DFT results

Task: estimate the DFT (LDA) result for dicobalt phosphide (Co2P) (#225) ((001)-plane biaxial strain: +2.25%, cell clamped out of plane).
Answer: mean magnitude of the group velocity on the Fermi surface 4.604 10⁵ m/s, E_strained − E_unstrained 20.78 meV atom⁻¹ and half-trace of the in-plane stress tensor (compression negative) 12.81 GPa

Q: What does DFT (PBE) give for CuCo2Pd (#99)?
A: The volume per atom is 12.4 Å^3/atom.

Task: estimate the PET-MAD-S 1.6+D3(BJ) (machine-learned potential) result for 1T-hafnium disulfide.
Answer: c44 8.28 GPa and VRH Poisson's ratio 0.234

Task: estimate the mBJ result for CdZn6O7 (#44).
Answer: directionally averaged hole effective mass (harmonic mean) 0.902 m_e

Q: What does MACE-MPA-0 (machine-learned potential) give for ordered Si0.5Ge0.5 (#6) (uniaxially strained by -3% along [001])?
A: The lowest optical phonon frequency at Γ (imaginary shown as negative) is 78.19 cm^-1.

Q: What does PBE+D3(BJ) give for ordered W0.5Mo0.5SSe (#187) (uniaxially strained by +1.5% along [1-100]) (remark: doubtful)?
A: The effective mass of electrons is 0.43 m_e.

Q: What does rev-vdW-DF2 give for NbMo2ReS8 (#156) (-3% isotropic strain within the (0001) plane)?
A: The ε_zz (z normal to the (0001) plane) is 1.259 %.

Task: estimate the CHGNet 0.3.0 (machine-learned potential) result for silver chromium diselenide (AgCrSe2) (#160) (-0.5% isotropic strain within the (0001) plane).
Answer: volume per atom 21.3 Å^3/atom
In experiments on unstrained AgCrSe2 (R3m), the volume is 20.74 Å³/atom (300 K, diffraction).